DFT results

ordered VAl<sub>0.5</sub>Ga<sub>0.5</sub>O<sub>3</sub> (space group No. 146) / PW91 / total magnetic moment per atom 0.4 Bohr magnetons per atom
MoReSe<sub>4</sub> (space group No. 160) / rev-vdW-DF2 / total magnetic moment per atom 0.1 Bohr magnetons per atom
Ba<sub>2</sub>FeTaO<sub>6</sub> (space group No. 123), keeping the Ba<sub>2</sub>ScTaO<sub>6</sub> lattice / PBEsol / total magnetic moment per atom 0.4 Bohr magnetons per atom
Fe<sub>2</sub>ReOsO<sub>8</sub> (space group No. 11) / PBE+U / total magnetic moment per atom 0.7 Bohr magnetons per atom
Sr<sub>2</sub>TiRuO<sub>6</sub> (space group No. 127), biaxial ε<sub>∥</sub> = +1%, (001) plane / WC / total magnetic moment per atom 0.2 Bohr magnetons per atom
CuAl2-type CrSb<sub>2</sub> (space group No. 140), FM ordering / WC / total magnetic moment per atom 0.7 Bohr magnetons per atom [measured: CrSb2 (I4/mcm): saturation moment per atom = 0.4 μB (saturation moment)]
Na<sub>2</sub>MnZnSb<sub>2</sub> (space group No. 115), biaxial ε<sub>∥</sub> = +2%, (001) plane / PBE / total magnetic moment per atom 0.0 Bohr magnetons per atom
Zr<sub>4</sub>Cr<sub>2</sub>C<sub>3</sub>N<sub>3</sub> (space group No. 99), AFM stacking of FM (100) layers / SCAN / total magnetic moment per atom 0.0 Bohr magnetons per atom
MnS (space group No. 194), -3.6% [0001] uniaxial strain / PBEsol / total magnetic moment per atom 0.0 Bohr magnetons per atom
Ni<sub>3</sub>Si (space group No. 221), keeping the Ni<sub>3</sub>Ge lattice / PW91 / total magnetic moment per atom 0.0 Bohr magnetons per atom
CsLiCoF<sub>4</sub> (space group No. 123), at 3 GPa / PBE / total magnetic moment per atom 0.0 Bohr magnetons per atom
MnSb<sub>2</sub>FeO<sub>6</sub> (space group No. 146) / PBE / total magnetic moment per atom 0.1 Bohr magnetons per atom
3R-LiTiS<sub>2</sub> (space group No. 166) / r2SCAN (remark: doubtful) / total magnetic moment per atom 0.2 Bohr magnetons per atom
Bi<sub>2</sub>FeAlO<sub>6</sub> (space group No. 146), +3% [0001] uniaxial strain / PW91 / total magnetic moment per atom 0.5 Bohr magnetons per atom
TiNbO<sub>4</sub> (space group No. 119) / HSE03 / total magnetic moment per atom 0.1 Bohr magnetons per atom
antiperovskite Fe<sub>3</sub>AlC / r2SCAN / total magnetic moment per atom 1.1 Bohr magnetons per atom
FeBi (space group No. 63) / r2SCAN+rVV10 (remark: not the ground state) / total magnetic moment per atom 0.0 Bohr magnetons per atom
TiCrNb<sub>2</sub>N<sub>4</sub> (space group No. 156), at 2.5 GPa / LDA / total magnetic moment per atom 0.2 Bohr magnetons per atom
VHI (space group P63/mmc) / PBE / total magnetic moment per atom 1.0 Bohr magnetons per atom
hcp Ni (space group No. 194), FM ordering / PBE / total magnetic moment per atom 0.6 Bohr magnetons per atom [measured: Ni (fcc, Fm-3m): saturation moment per atom = 0.6 μB]
FePtNi (space group No. 44), keeping the FeCoNi lattice / PBEsol / total magnetic moment per atom 1.0 Bohr magnetons per atom
Rb2FeSe2O6 (space group R-3m) / PBE+U / total magnetic moment per atom 0.0 Bohr magnetons per atom
CdCrBO4 (space group Ccc2) / PBE+U / total magnetic moment per atom 0.4 Bohr magnetons per atom
calcite-type VBO<sub>3</sub>, biaxial ε<sub>∥</sub> = +1%, (0001) plane / revPBE / total magnetic moment per atom 0.4 Bohr magnetons per atom [measured: unstrained VBO3 (R-3c): saturation moment per atom = 0.362 μB (single crystal, static magnetisation)]
Sr2ZrRuO6 (space group P4/mmm), started as P4/mmm / HSE06 / total magnetic moment per atom 0.2 Bohr magnetons per atom
Pb2FeTaO6 (space group P4/mmm), +2% biaxial strain in the (100) plane / PBE / total magnetic moment per atom 0.4 Bohr magnetons per atom
CrN (space group I4/mmm), +0.75% shear strain between [110] and [001] / PBEsol / total magnetic moment per atom 0.0 Bohr magnetons per atom
AgCoNiF<sub>6</sub> (space group No. 102) / r2SCAN / total magnetic moment per atom 0.0 Bohr magnetons per atom
MoSb (space group No. 194), keeping the CrSb lattice / PBEsol / total magnetic moment per atom 0.0 Bohr magnetons per atom
VNiP<sub>2</sub>S<sub>6</sub> (space group No. 5) / r2SCAN+rVV10 / total magnetic moment per atom 0.1 Bohr magnetons per atom
Fe<sub>2</sub>AlB<sub>2</sub> MAB phase / PBEsol / total magnetic moment per atom 0.5 Bohr magnetons per atom [measured: saturation moment per atom = 0.48 μB (2 K, saturation magnetisation)]
FeNiO<sub>2</sub> (space group No. 123), biaxial ε<sub>∥</sub> = -2.25%, (001) plane / PBE / total magnetic moment per atom 1.5 Bohr magnetons per atom